GGA-PBE run on Na2Se (space group P63/mmc) finished: formation energy from the elements = -1.0 eV atom⁻¹; vs measured: Na2Se (cubic, Fm-3m): formation enthalpy -343 kJ/mol (298 K)
GGA-PBE run on ZrSn2S6, 2D sheet, using the TiSn2S6 cell parameters finished: calculated band-gap energy = 0.9 eV
GGA-PBE run on HfC (space group P63mc), started as P63mc (form 1) finished: cell volume per atom = 16 Å^3/atom
GGA-PBEsol run on Ta5HfC3Si3 (space group Cm), -2% biaxial strain in the (001) plane finished: cell volume per atom = 14 Å^3/atom
PET-OMat-S (machine-learned potential) run on Rb2Na2PCl (space group R-3m) finished: cell volume per atom = 40 Å^3/atom
PBE+D3(BJ) run on ZrPt2SeTe5 (space group #156) finished: DOS within ~0.2 eV of EF = 0.309 states/eV per atom
GGA-PBEsol run on NbSi2CGe2 (space group Imm2) finished: cell volume per atom = 18 Å^3/atom
r²SCAN run on selenium (Se) (space group #12) finished: d_min(Se–first shell) = 2.616 Å, first-shell Se bond distance (max.) = 3.139 Å
PET-MAD-S 1.6 (machine-learned potential) run on cubic Laves phase SrPd2 finished: cell volume per atom = 20 Å^3/atom; vs measured: volume 19.77 Å³/atom (diffraction)
GGA-PBEsol run on HfZr2Ti2N5 (space group #71) finished: DOS within ~0.2 eV of EF = 0.378 states/eV per atom
GGA-PBE run on SnPtS4, 2D sheet, using the SnPtSe4 cell parameters finished: calculated band-gap energy = 1.4 eV
GGA-PBE run on rutile-type magnesium fluoride finished: lowest ω_opt(Γ) (< 0 if imaginary) = 92.47 cm-1, mean clamped-ion dielectric constant = 2.010, direction-averaged n(0) = 1.418, birefringence Δn (ne − no) = 0.013; vs measured: electronic permittivity 1.9 (rutile), refractive index 1.38 (tetragonal, anisotropic), size of the birefringence 0.012 (single crystal, at 589.3 nm)